Computed values

| formula | symmetry | system | theory | remark | result | lab value |
|---|---|---|---|---|---|---|
| CsCl-type ScAl | - | +2.4% equibiaxial strain in (001), other strain components zero | PET-OMAD-S (machine-learned potential) | without LO-TO splitting | top zone-centre optical mode 271 cm⁻¹ | - |
| Se1 Te3 W2 | P-3m1, no. 164 | - | HSE06 | - | theoretical band gap 0.83 eV | - |
| Ba2 O6 Ti1 Zr1 | Amm2, no. 38 | - | WC | - | theoretical band gap 2.20 eV | Ba2 O6 Ti1 Zr1 (alloy, Pm-3m): band gap = 3.3 eV (diffuse reflectance) |
| MgSn5O6 | Pm | - | PBE | - | hole effective mass (harmonic mean over directions) 0.832 m₀ | - |